Computed values

Formula & Space group & Case & experiment & Method & Remark & Highest optical phonon frequency at Γ [cm^-1] \\
\hline
Ga$_2$AlBSb$_4$ & P-42m, no. 111 & - & - & DFT-HSE06 & without LO-TO splitting & 490 \\
SrPtZnAl$_2$ intermetallic & I4mm, no. 107 & - & - & DFT-r2SCAN & without LO-TO splitting & 295 \\
SiSe$_2$F$_5$ & C2/m, no. 12 & +2.25% shear strain between [100] and [010] & - & rVV10 & without LO-TO splitting & 780 \\
ZrAgAl & P-6m2 & -1.5% uniaxial strain along [0001] & - & SOGGA & without LO-TO splitting & 314 \\
alpha-cristobalite GeO$_2$ & P4$_1$2$_1$2, no. 92 & +2% biaxial strain in the (110) plane & unstrained GeO2 (rutile, P42/mnm): highest zone-centre phonon = 870 cm⁻¹ (single crystal, nonpolarized backscattering Raman) & DFT-r2SCAN & without LO-TO splitting & 952 \\
chalcopyrite ZnSnAs$_2$ & I-42d, no. 122 & +1% biaxial strain in the (001) plane, other dimensions held & - & PET-MAD-S 1.6 (machine-learned potential) & without LO-TO splitting & 228 \\
Ba2SrPbTe4 & P2/m & - & - & DFT-PBEsol & without LO-TO splitting & 129 \\
TiZn$_5$ intermetallic & Cmmm, no. 65 & - & - & DFT-HSE06 & without LO-TO splitting & 266 \\
Ag2Sc2SeSTe2 & P1 & on the lattice of Ag2In2SeSTe2 & - & SevenNet-0 (machine-learned potential) & without LO-TO splitting & 279 \\
strontium tin fluoride SrSnF$_6$ & R-3m, no. 166 & - & - & DFT-r2SCAN & without LO-TO splitting & 601 \\
PbCdSnS3 & P3m1 & +1.5% biaxial strain in the (0001) plane, other dimensions held & - & DFT-PBEsol & without LO-TO splitting & 232 \\
IrPtSn4 & P4/mmm & - & - & DFT-PBEsol & without LO-TO splitting & 183 \\
cobalt boride CoB & Pnma, no. 62 & +1.6% biaxial strain in the (001) plane, other dimensions held & - & HISS & without LO-TO splitting & 699 \\
francium rubidium silver telluride FrRbAg$_2$Te$_2$ & P-3m1, no. 164 & at 4.5 GPa & - & HISS & without LO-TO splitting & 162 \\
yttrium nickel silicide YNiSi$_2$ & Amm2, no. 38 & - & - & PET-OMat-S (machine-learned potential) & without LO-TO splitting & 540 \\
Y3PdIn2Al3 & P-62m & - & - & SevenNet-l3i5 (machine-learned potential) & without LO-TO splitting & 277 \\